| crystal | symmetry | system | functional | remark | result | experiment |
|---|---|---|---|---|---|---|
| Pb₂SiC₃ | P3m1, #156 | - | HSE03 | - | maximum phonon frequency at Γ (simulation cell) 921.1 cm⁻¹ | - |
| NiPtCu₈ | P4/m, #83 | (001) biaxial strain, ε∥ = +1.6%, ε⊥ = 0 | DFT-HSE06 | doubtful | average DOS within approximately ±0.2 eV of the Fermi level 0.293 states/eV per atom | - |
| In₅PAs₄ | R3m, #160 | - | PET-OMAD-S+D3(BJ) (machine-learned potential) | - | compression modulus 60 GPa | - |
| YAsO₃ | R3m, #160 | - | DFT (LDA) | - | E_f -2.6 eV/atom | - |
| HP1-SiS₂ | - | - | PET-OMAD-S+D3(BJ) (machine-learned potential) | - | mean atomic volume 21 Å3/atom | SiS2 (I-42d): volume 21.34 Å³/atom (diffraction) |
| SrPdRuGe₂ | I-4m2, #119 | - | HISS | without LO-TO splitting | highest optical phonon frequency at Γ 255 cm⁻¹ | - |
| W₂S₃Te | P3m1, #156 | uniaxial strain ∥ [11-20]: +1% | HSE06+D3(BJ) | - | calculated minimum direct band gap 1.303 eV | - |
| Sn₂PbSi | C2, #5 | - | DFT-PBEsol | - | mean atomic volume 32 Å3/atom | - |
| BaSrNb₂O₆ | Fm-3m, #225 | at 7.5 GPa | AM05 | without LO-TO splitting | highest optical phonon frequency at Γ 786 cm⁻¹ | - |
| PS₂ | C2/m, #12 | - | DFT (LDA) | - | lowest optical phonon frequency at Γ (imaginary shown as negative) -109.8 cm⁻¹ | - |
| delta′-Ti₂N | I4₁/amd, #141 | -1% (100) biaxial strain | GFN1-xTB (tight binding) | without LO-TO splitting | highest optical phonon frequency at Γ 344 cm⁻¹ | - |
| SrMg₂Zr₃N₆ | C2/m, #12 | - | PET-OMAD-S (machine-learned potential) | - | shear sound speed (polycrystalline) 4.455 km/s; Debye temperature derived from elastic moduli 633.3 K | - |
| Cd₂MnI₆ | P-31m, #162 | - | r2SCAN+SOC | - | maximum site-projected spin moment 4.478 μ_B; largest orbital moment magnitude on any atom 0.015 μ_B | - |
| Sc2CdSe4 | Fd-3m | - | DSH | - | calculated bandgap 1.8 eV | - |
| Pd₆FeCoAg₄ | I4/mmm, #139 | - | DFT-HSE06 | not the ground state | net magnetic moment μ 0.6 μ_B/atom | - |
| CsAcSeTe | R3m | - | DFT-PBEsol | - | elastic tensor component C33 44.88 GPa; elastic tensor component C44 16.69 GPa; Voigt-Reuss-Hill Poisson ratio ν_VRH 0.272; polycrystalline longitudinal sound velocity 2.900 km/s; shear sound speed (polycrystalline) 1.622 km/s; Debye temperature derived from elastic moduli 156.3 K | - |
| CoCuSn₈ | C222, #21 | - | DFT-r2SCAN | without LO-TO splitting | highest optical phonon frequency at Γ 188 cm⁻¹ | - |
| Nb₅Cr | Cmmm, #65 | -3.6% (010) biaxial strain | DFT-r2SCAN | - | length of lattice vector a 4.540 angstrom; lattice parameter b 14.15 angstrom; lattice parameter c 3.123 angstrom; ρ 8.553 g/cc; mean nearest-neighbour distance 2.735 angstrom; minimum distance from Cr to its nearest neighbors 2.714 angstrom | - |
| InGaV2O8 | C2/m | - | DFT-r2SCAN | - | ⟨ε∞⟩ 4.009; directionally averaged long-wavelength refractive index 2.002 | - |
| Ba₂SrSc | P4mm, #99 | - | rev-vdW-DF2 | - | E_f 0.2 eV/atom | - |
| Al₃InS₆ | Cm, #8 | (001) biaxial strain, ε∥ = +3%, ε⊥ = 0 | DFT-r2SCAN | - | calculated minimum direct band gap 2.905 eV | - |
| fluorite CdF₂ | Fm-3m, #225 | - | PBEsol+D3 | - | mean atomic volume 13 Å3/atom | volume 13.03 Å³/atom (diffraction) |
| Ru₂Ni | I4/mmm, #139 | - | WC | - | average DOS within approximately ±0.2 eV of the Fermi level 1.221 states/eV per atom; average electron speed at the Fermi level 3.718 10⁵ m/s | - |
| CaRhSi | P4/nmm | - | MACE-MPA-0 (machine-learned potential) | - | mean atomic volume 20 Å3/atom | - |
| FrCsAg2Te2 | P-3m1 | - | r2SCAN+SOC | - | calculated bandgap 0.7 eV | - |
| MoRuIrO₆ | P3m1, #156 | -1% (0001) biaxial strain | PBEsol+DMFT | - | highest long-lived on-site d-electron moment in the paramagnetic (PM) phase 1.818 μ_B; highest instantaneous on-site magnetic moment of the d electrons 2.161 μ_B | - |
| YTlGeCl₆ | P312, #149 | - | DFT-r2SCAN | - | ⟨ε∞⟩ 3.368; directionally averaged long-wavelength refractive index 1.835; ne − no -0.093 | - |
| K₃TaS₄ | I-43m, #217 | - | PET-OMat-S (machine-learned potential) | without LO-TO splitting | highest optical phonon frequency at Γ 410 cm⁻¹ | - |
| La₂YFeRu₂Si₆ | C2, #5 | - | DFT-r2SCAN | - | E_f -0.7 eV/atom | - |
| MgZr₂Au₃ | P4/mmm, #123 | - | DFT-r2SCAN | - | E_f -0.6 eV/atom | - |
| Li₆BiSb | P4/mmm, #123 | - | MACE-MPA-0 (machine-learned potential) | - | mean atomic volume 18 Å3/atom | - |
| ZnCd₂Se₃ | I2₁2₁2₁, #24 | - | DFT-r2SCAN | - | mean atomic volume 24 Å3/atom | - |